{"formula": "Hf₃TaNb₂N₆", "sg": "P3m1", "case": "neutral V(Nb) center (site 2 of 2), 48-atom supercell, referenced to the pure elements", "xc": "PET-OMat-S (machine-learned potential)", "energy of formation [eV]": 1.32}
{"formula": "AgAl (10-11)", "sg": "R-3m", "case": "film 10.2 angstroms in thickness", "xc": "r²SCAN", "E_vac − E_F [eV]": 4.01}
{"formula": "Na₂Zn₃Te₄", "sg": "P-43m", "case": "neutral V(Na) center (site 2 of 2), 36-site supercell", "xc": "LDA", "average outward displacement of the defect's nearest neighbors [Å]": -0.373, "maximum host-atom displacement Δr_max [Å]": 0.373}
{"formula": "ordered Zr₀.₄Ti₀.₆N", "sg": "C2/m", "case": "neutral Ti(Zr) center, 30-atom supercell, referenced to the pure elements", "xc": "PET-MAD-S 1.6 (machine-learned potential)", "energy of formation [eV]": -0.04}
{"formula": "YIn₃N₄", "sg": "Pm-3m", "case": "O(N) center (next to 4 In and 2 Y), 1 in every 16 substituted", "xc": "MACE-MPA-0 (machine-learned potential)", "ΔE_sub [eV]": -3.61}
{"formula": "Zr4AlPb", "sg": "P-6m2", "case": "(11-20) surface, 10.0 Å film", "xc": "GGA-PBE", "remark": "doubtful: it includes the strain energy of another functional's geometry", "E_surf [J/m²]": 1.38}
{"formula": "gallium (0 1 0)", "sg": "Cmce", "case": "film 7.7 angstroms in thickness", "xc": "MS2", "E_vac − E_F [eV]": 4.34, "expt.": "Ga (Cmce): work function 4.32 eV (polycrystal, photoelectric effect)"}
{"formula": "bismuth phosphide (11-20)", "sg": "R3m", "case": "film 6.1 angstroms in thickness", "xc": "PW91", "calculated VBM–CBM gap [eV]": 0.29}
{"formula": "hexagonal LaCl3", "sg": "P63/m", "case": "neutral Cl vacancy, 24-atom cell, La-rich", "xc": "r²SCAN", "energy of formation [eV]": 0.48}
{"formula": "MgGeN2", "sg": "P3m1", "case": "(11-20) surface, 6.4 Å film", "xc": "HSE", "calculated E_g (direct) [eV]": 2.247, "expt.": "MgGeN2 (Pna21): band gap 4.28 eV (film, optical transmittance)"}
{"formula": "CuCdAsBr", "case": "isolated sheet", "xc": "GGA-PBEsol", "N(E) within ~0.4 eV of E_F [states/eV per atom]": 0.271}
{"formula": "Ga5BP6", "sg": "P3m1", "case": "neutral B-on-Ga antisite (site 2 of 5), 36-atom cell", "xc": "GGA-PBEsol", "calculated largest eigenvalue gap in the neighborhood of the Fermi level [eV]": 0.515, "calculated ε(lowest unoccupied) − ε(highest occupied) [eV]": 0.515}
{"formula": "tin monoxide", "sg": "Pmn2₁", "case": "isolated sheet, 4 ML", "xc": "HSE", "CBM depth below vacuum [eV]": 3.09, "expt.": "SnO (P4/nmm): electron affinity 3.8 eV (printed film about 4 nm thick, UPS)"}
{"formula": "TiNbO₄", "sg": "Cm", "xc": "LDA", "formation enthalpy [eV per atom]": -3.13}
{"formula": "HfSiO4", "sg": "I41/amd", "xc": "GGA-PBE", "unit-cell edge length a [Å]": 6.621, "lattice parameter c [Å]": 6.006, "crystallographic density D_x [g cm⁻³]": 6.826, "mean nearest-neighbor separation [Å]": 1.720, "mean Hf–neighbor distance (8 nearest neighbors) [Å]": 2.199, "expt.": "a = 6.572, c = 5.963 Å (zircon-type tetragonal, earlier structure determination), density 6.97 g/cm³ (hafnon, calculated from X-ray cell, synthetic)"}
{"formula": "SnSi2Ge3", "sg": "P3m1", "case": "(11-20) surface, 8.1 Å film, hydrogen-capped", "xc": "r²SCAN", "E_vac − E_VBM [eV]": 4.67}